{"formula": "Remeika phase Sn13Co4La3", "xc": "r2SCAN", "mean atomic volume [Å^3/atom]": 22.4, "measured": "volume 22.42 Å³/atom (diffraction)"}
{"formula": "tetragonal SnMnO4", "sg": "I-4m2, No. 119", "xc": "r2SCAN+U", "mean atomic volume [Å^3/atom]": 12.1}
{"formula": "tetragonal Pt2Pd9Sb", "sg": "P4/mmm, No. 123", "xc": "r2SCAN", "mean atomic volume [Å^3/atom]": 15.4}
{"formula": "FePd6Ag3", "sg": "P21/m", "xc": "r2SCAN", "mean atomic volume [Å^3/atom]": 15.4}